Calculated properties

formula & space group & system & theory & remark & result & lab value \\
\hline
HfO2 & P6222 & - & SevenNet-l3i5+D3(BJ) (machine-learned potential) & - & formation energy -3.22 eV/atom & HfO2 (phase not stated): formation enthalpy -271.5 kcal/mol (298 K) \\
barium yttrium iron oxide Ba$_2$YFe$_3$O$_7$ & C2/m, No. 12 & - & PBE+U & - & formation energy -2.50 eV/atom & - \\
CoCu intermetallic & Cmmm, No. 65 & - & LDA & - & formation energy 0.20 eV/atom & - \\
t-ZrO$_2$ & - & +1% uniaxial strain along [001] & GW (G₀W₀@PBE) & - & calculated E$_{gap}$ 5.60 eV & unstrained ZrO2 (tetragonal, P42/nmc): band gap 5.8 eV \\
In3P2Sb & P3m1 & +1% biaxial strain in the (0001) plane & PBEsol & - & average volume per atom 28.5 Å3/atom & - \\
In2TeSe & R3m & - & LDA & - & formation energy -0.36 eV/atom & - \\
lanthanum boride LaB$_4$ & P4/mbm, No. 127 & - & PET-MAD-S 1.6 (machine-learned potential) & - & formation energy -0.62 eV/atom & - \\
gold tin selenide Au$_2$SnSe$_3$ & Imm2, No. 44 & - & PET-MAD-S 1.6 (machine-learned potential) & - & average volume per atom 27.0 Å3/atom & - \\
silver indium sulfide AgInS$_2$ & P6$_3$/mmc, No. 194 & - & MACE-MPA-0 (machine-learned potential) & - & average volume per atom 20.7 Å3/atom & AgInS2 (R-3m): volume 19.76 Å³/atom (diffraction) \\
tantalum titanium silicide TaTiSi$_4$ & Amm2, No. 38 & - & PBEsol & - & formation energy -0.52 eV/atom & - \\
fluorite-type Al$_2$Cu & Fm-3m, No. 225 & - & LDA & without LO-TO splitting & maximum zone-center phonon frequency (no LO-TO splitting) 294 cm^-1 & - \\
hafnium titanium nitride Hf$_2$Ti$_5$N$_7$ & Immm, No. 71 & - & GFN1-xTB (tight binding) & - & bulk modulus B 215 GPa & - \\
AlTiBi2O6 & P4/mmm & 6 GPa & PBE & - & lattice parameter a 3.856 Å; c lattice constant 7.685 Å; density 8.556 g cm⁻³; average nearest-neighbour interatomic distance 2.054 Å; shortest center-to-vertex distance in the Bi coordination polyhedron 2.644 Å; longest Bi–neighbour distance in the first coordination sphere 2.802 Å & - \\
In$_2$CO & P-6m2, No. 187 & - & SevenNet-l3i5 (machine-learned potential) & - & average volume per atom 15.8 Å3/atom & - \\
rock-salt TiN & Fm-3m & -0.8% uniaxial strain along [001] & PET-MAD-S 1.6 (machine-learned potential) & - & average volume per atom 9.5 Å3/atom & unstrained TiN (Fm-3m): volume 9.51 Å³/atom (diffraction) \\
Al2PSb & P-4m2 & +2.4% uniaxial strain along [100] & rev-vdW-DF2 & - & strain energy per atom 4.184 meV per atom; σ (uniaxial, tension positive) 2.215 GPa & - \\
Ge5SnN8 & Pm & - & rSCAN & - & average electron effective mass 0.21 m_e & - \\
MoSTe & - & ultrathin sheet, +1% uniaxial strain along a shortest lattice vector & PBEsol+D3(BJ) & doubtful & electron affinity (EA) 4.78 eV & - \\
Sr$_2$SbVO$_6$ & Pm, No. 6 & -2% uniaxial strain along [100] & PBE & - & calculated E$_{gap}$ 0.00 eV & - \\
Sn$_3$BrI$_5$ & P3m1, No. 156 & - & r2SCAN+rVV10 & - & stiffness matrix element C13 9.92 GPa; stiffness matrix element C33 20.15 GPa; stiffness matrix element C44 6.09 GPa; VRH Poisson's ratio 0.297 & - \\
Si2GeSn & P3m1 & at 2 GPa & LDA+SOC & - & average volume per atom 22.8 Å3/atom & - \\
barium zirconium titanium oxide Ba$_3$ZrTi$_2$O$_9$ & P4/mmm, No. 123 & - & LAK & - & calculated E$_{gap}$ 2.35 eV & - \\
h-BN & - & +1.5% biaxial strain in the (0001) plane & GW (G₀W₀@PBE) & - & calculated direct band gap 4.804 eV & BN (hexagonal (h-BN), P63/mmc): smallest direct gap 6.45 eV (film, doped, 300 K, photocurrent excitation spectroscopy) \\
manganese vanadium carbide MnVC$_2$ & P-6m2, No. 187 & -2% uniaxial strain along [0001] & LDA & - & calculated E$_{gap}$ 0.00 eV & - \\
tantalum platinum sulfide TaPtS$_4$ & P2/m, No. 10 & at 0.5 GPa & LDA & - & DOS within ~0.2 eV of E$_F$ 0.559 states/eV per atom & - \\
CdSnSi$_2$O$_7$ & C2, No. 5 & - & PBE & - & formation energy -2.14 eV/atom & - \\
AlB$_3$As$_4$ & Imm2, No. 44 & - & TPSS & - & calculated E$_{gap}$ 0.00 eV & - \\
Ge & I4/mmm & - & GFN1-xTB (tight binding) & - & Voigt–Reuss–Hill shear modulus 26.72 GPa; Hill Young's modulus E$_H$ 70.54 GPa; stiffness matrix element C11 94.48 GPa; stiffness matrix element C12 49.35 GPa; stiffness matrix element C13 46.92 GPa; stiffness matrix element C33 113.4 GPa & Ge (Fd-3m): shear modulus 53 GPa, Young's modulus 131.6 GPa (isotropic aggregate from single-crystal data) \\
Nb$_3$Co$_3$Ge$_2$Si & P-62m, No. 189 & -3% biaxial strain in the (10-10) plane & PBE & - & DOS within ~0.2 eV of E$_F$ 0.857 states/eV per atom; largest local magnetic moment (spin contribution) 0.000 μ_B & - \\
ordered Hg$_{0.5}$Zn$_{0.5}$S & P3m1, No. 156 & -1.6% uniaxial strain along [0001] & PW91 & without LO-TO splitting & maximum zone-center phonon frequency (no LO-TO splitting) 332 cm^-1 & - \\
NbHfO4 & P-4m2 & ε = -3.6% along [110], all other strain components zero & SevenNet-l3i5 (machine-learned potential) & - & strain energy per atom 17.64 meV per atom; σ (uniaxial, tension positive) -14.15 GPa & - \\
Si$_4$CGe$_3$ & Amm2, No. 38 & +1.6% uniaxial strain along [010] & rVV10 & doubtful & DOS within ~0.2 eV of E$_F$ 0.126 states/eV per atom & - \\